Task: estimate the DFT (PBEsol) result for BiRh3Zn2 [#164].
Answer: E_f -0.24 eV atom⁻¹

Task: estimate the r2SCAN meta-GGA result for BaLaSr4 [#38].
Answer: E_f 0.11 eV atom⁻¹

Q: What does revTPSS give for Zr2RuSi3 [P63/mmc] (remark: doubtful: it includes the strain energy of another functional's geometry)?
A: The E_f is -0.90 eV atom⁻¹.

Task: estimate the rVV10 result for HgCl2 [P-3m1] (remark: doubtful: it includes the strain energy of another functional's geometry).
Answer: E_f -0.69 eV atom⁻¹
In experiments on HgCl2 (Pnma), the formation enthalpy is -230.1 kJ/mol (298.15 K).

Task: estimate the DFT (PBEsol) result for CErGeRu2 [#63].
Answer: E_f -0.46 eV atom⁻¹

Task: estimate the r2SCAN meta-GGA result for Au3Ga [Immm].
Answer: E_f -0.07 eV atom⁻¹

Q: What does HSE06 hybrid DFT give for Ag2F5OSb [#44]?
A: The E_f is -1.69 eV atom⁻¹.

Task: estimate the MS1 result for Al3As3GaSb [#156].
Answer: E_f -0.41 eV atom⁻¹

Task: estimate the r²SCAN+D3(BJ) result for Sb3ScSe4Te2 [#8].
Answer: E_f -0.60 eV atom⁻¹

Q: What does rev-vdW-DF2 give for GeS3Tl [#162]?
A: The E_f is -0.28 eV atom⁻¹.

Task: estimate the r²SCAN+D3(BJ) result for Bi2Te3 [#42].
Answer: E_f -0.25 eV atom⁻¹
In experiments on Bi2Te3 (R-3m), the formation enthalpy is -77.4 kJ/mol (298 K).

Task: estimate the DFT-LDA result for InTiZn [#194].
Answer: E_f -0.17 eV atom⁻¹

Q: What does r²SCAN+D3(BJ)-ATM give for C11H15CuCl2N2O2 [P1]?
A: The E_f is -0.27 eV atom⁻¹.

Task: estimate the DFT (PBEsol) result for CaPPd [#26].
Answer: E_f -1.06 eV atom⁻¹

Q: What does DFT (PBEsol) give for Pu2Fe [P-62m] (remark: doubtful)?
A: The E_f is -0.07 eV atom⁻¹.

Q: What does DFT (PBEsol) give for TaCoIrAl5 [P2] (P2 order)?
A: The E_f is -0.36 eV atom⁻¹.

Q: What does PET-OMat-S (machine-learned potential) give for Co9Ga2Zn [#123]?
A: The E_f is -0.01 eV atom⁻¹.

Task: estimate the PBEsol+D3(BJ) result for Au2BaMg2 [#139] (remark: doubtful: it includes the strain energy of another functional's geometry).
Answer: E_f -0.58 eV atom⁻¹

Q: What does r2SCAN meta-GGA give for Mg3STe2 [#44]?
A: The E_f is -1.23 eV atom⁻¹.

Task: estimate the r2SCAN meta-GGA result for tetragonal Mg2O4Ti.
Answer: E_f -3.22 eV atom⁻¹
When Mg2O4Ti (Fd-3m) is measured, the formation enthalpy is -2165 kJ/mol (298 K).

Q: What does HSE06+D3(BJ) give for InSSn [#166] (remark: doubtful: it includes the strain energy of another functional's geometry)?
A: The E_f is -0.34 eV atom⁻¹.

Task: estimate the MACE-MPA-0 (machine-learned potential) result for Co3Ni3W2 [#155].
Answer: E_f -0.01 eV atom⁻¹

Q: What does WC give for BaSr4Y4 [#139] (remark: doubtful: it includes the strain energy of another functional's geometry)?
A: The E_f is 0.18 eV atom⁻¹.

Q: What does MACE-MPA-0 (machine-learned potential) give for Cd3HgS2Te2 [#160]?
A: The E_f is -0.43 eV atom⁻¹.

Q: What does optB88-vdW give for Br2Cl4K2Te [#139]?
A: The E_f is -1.41 eV atom⁻¹.

Q: What does PET-OMat-S (machine-learned potential) give for Pb4MgS3Se2 [I4mm]?
A: The E_f is -0.66 eV atom⁻¹.

Task: estimate the MACE-MPA-0 (machine-learned potential) result for GeNb6Ti [#38].
Answer: E_f -0.15 eV atom⁻¹

Task: estimate the PET-OMat-S (machine-learned potential) result for Ni2Rh4TaW [#1].
Answer: E_f -0.37 eV atom⁻¹

Task: estimate the r2SCAN meta-GGA result for anti-La2O3-type Mg3N2.
Answer: E_f -0.79 eV atom⁻¹
Measurements on Mg3N2 (Ia-3) find a formation enthalpy of -461.1 kJ/mol (298 K).

Task: estimate the rVV10 result for BiAs5S2Te7 [Cm].
Answer: E_f -0.05 eV atom⁻¹

Q: What does HSE06+D3(BJ) give for SeZn [#194] (remark: doubtful: it includes the strain energy of another functional's geometry)?
A: The E_f is -0.56 eV atom⁻¹.
Measurements on SeZn (F-43m) find a formation enthalpy of -160 kJ/mol (298 K, thermochemical tables).

Task: estimate the r2SCAN meta-GGA result for Ba2Ni2Pd2Sb3 [#119].
Answer: E_f -0.59 eV atom⁻¹